DFT results

- RaAgSF (P4/nmm): HSE06 atomic volume 22 Å³ per atom
- Zr2PdCu3Al2 (P3m1): MACE-MPA-0 (machine-learned potential) atomic volume 16 Å³ per atom
- NbMoCo8Al2 (P3m1): PBEsol atomic volume 12 Å³ per atom
- PdSe2 (Pa-3), at 5 GPa: PET-MAD-S 1.6 (machine-learned potential) atomic volume 19 Å³ per atom [expt.: PdSe2 (Pbca) at ambient pressure: volume = 21.20 Å³/atom (diffraction)]
- C16H4Cl4N4 (P-1), at 4 GPa: rVV10 atomic volume 11 Å³ per atom [expt.: C16H4Cl4N4 (P-1) at ambient pressure: volume = 12.89 Å³/atom (296 K, diffraction)]
- C3Se8 (P-1), 1 GPa: r2SCAN+D3(BJ) atomic volume 22 Å³ per atom
- CrFePt6 (P4/mmm), (110) biaxial strain, ε = +0.8%: PBEsol atomic volume 14 Å³ per atom
- SrCuTeO6 (P-31c): PBEsol atomic volume 14 Å³ per atom
- ordered Mg0.25Cd0.75Se0.75Te0.25 (Pmm2): N12 atomic volume 23 Å³ per atom
- BaAg2SiO3Se (Cmm2): PBEsol atomic volume 17 Å³ per atom
- ordered SrHf0.5Ti0.5O3 (P4/mmm): PBEsol atomic volume 13 Å³ per atom
- beta-bismuth trioxide, (001) biaxial strain, ε = +1%: r2SCAN atomic volume 18 Å³ per atom [expt.: unstrained Bi2O3 (P-421c): volume = 16.88 Å³/atom (diffraction)]
- Sn4CdSe2Te3 (R3m): PBEsol atomic volume 28 Å³ per atom
- Rb2Al2BiAsH2 (Pm), uniaxial strain ∥ [010]: -1.6%: PBEsol atomic volume 25 Å³ per atom
- Ca4ZnO5 (I4), (001) biaxial strain, ε = +1.5%: rigid-ion Morse (force field) atomic volume 13 Å³ per atom
- Ba2RuHgN (P4/mmm): HISS atomic volume 26 Å³ per atom
- Na2La2BiCl5 (I4/mmm): PBEsol+D3(BJ) atomic volume 32 Å³ per atom
- AuAgCl5 (C2/m): vdW-DF-cx (remark: doubtful: it relaxed to a cell whose proportions differ from the given one's by over 8%) atomic volume 27 Å³ per atom
- tetragonal perovskite strontium zirconium oxide, 12 GPa: HSE06 atomic volume 13 Å³ per atom [expt.: SrZrO3 (Pnma) at ambient pressure: volume = 13.79 Å³/atom (diffraction)]
- CsCl-type cesium bromide, (110) biaxial strain, ε = -0.8%: HSE06 atomic volume 41 Å³ per atom
- Zr4HfVN6 (C2/m): PBEsol atomic volume 13 Å³ per atom
- Cs2NaInCl6 (Fm-3m): r2SCAN atomic volume 30 Å³ per atom
- Ru2NiCuAl6 (Amm2): PET-OMat-S (machine-learned potential) atomic volume 14 Å³ per atom
- titanium diselenide (TiSe2) (P63mc), (0001) biaxial strain, ε = -0.8%: rev-vdW-DF2 atomic volume 22 Å³ per atom [expt.: unstrained TiSe2 (P-3m1): volume = 21.80 Å³/atom (diffraction)]